Simulation summary

1. Mo2SnS3Se3 (P3m1): HSE12 computed band gap E_g 0.00 eV
2. TiMnO4 (P21/c): r2SCANh computed band gap E_g 1.85 eV
3. Mg3Pt2 (P-3m1): HSE12s computed band gap E_g 0.00 eV
4. CoFe5Mn2 (P3m1): PBEsol+DMFT computed band gap E_g 0.00 eV
5. Nb2Si3C5 (I-4m2), under biaxial strain of -3.6% in the (001) plane: PBEsol+DMFT computed band gap E_g 0.00 eV
6. InLi2RbF6 (R-3): GW (G₀W₀@r2SCAN) computed band gap E_g 9.70 eV
7. Cr2MoC (Cmcm), +1.5% uniaxial deformation along [100]: r2SCAN computed band gap E_g 0.00 eV
8. Hf4C2AsSe (P-6m2), under biaxial strain of -2.25% in the (0001) plane: r2SCAN computed band gap E_g 0.00 eV
9. post-aragonite CaCO3 (Pmmn), at 8 GPa: HSE06 computed band gap E_g 6.33 eV
10. GaCd2AgO4 (Ama2): SCAN computed band gap E_g 0.00 eV
11. Ag5Pd4 (Immm), under biaxial strain of -1.5% in the (100) plane: HSE06 computed band gap E_g 0.00 eV
12. C4H5BrN2O (P-1), at 4 GPa: HSE06+D3(BJ) computed band gap E_g 4.52 eV
13. W2Ca2N5 (C2/m), under +3% shear between [010] and [001]: r2SCAN computed band gap E_g 0.00 eV
14. Nb2NiO6 (P-42_1m): HSE06 computed band gap E_g 4.01 eV; vs experiment: Nb2NiO6 (columbite-type orthorhombic, Pbcn): band gap = 2.2 eV
15. Re4V3Si (Pmmm): PBEsol computed band gap E_g 0.00 eV
16. SbFeO3 (R3c): HSE06 (remark: not the ground state; doubtful) computed band gap E_g 2.46 eV
17. Bi3CuAuCo (P-3m1), at 3 GPa: r2SCAN computed band gap E_g 0.00 eV
18. C4H4O2 (P21): evGW@r2SCAN computed band gap E_g 7.99 eV
19. Os3Si (Fm-3m): r2SCAN+SOC computed band gap E_g 0.00 eV
20. C4Cl6 (C2/m), at 1.5 GPa: rVV10 computed band gap E_g 3.44 eV
21. AuFe2CrN (P4/mmm): PBEsol+SOC computed band gap E_g 0.00 eV
22. Ta (Fd-3m): BLYP computed band gap E_g 0.00 eV; vs experiment: Ta (Im-3m): band gap = 0 eV (a metal, no gap)
23. Ti3Se5 (C2/c), +3.6% uniaxial deformation along [010], cell otherwise fixed: r2SCAN computed band gap E_g 0.00 eV
24. Pd3ZrSr2Sb4 (P-4m2): HISS computed band gap E_g 0.00 eV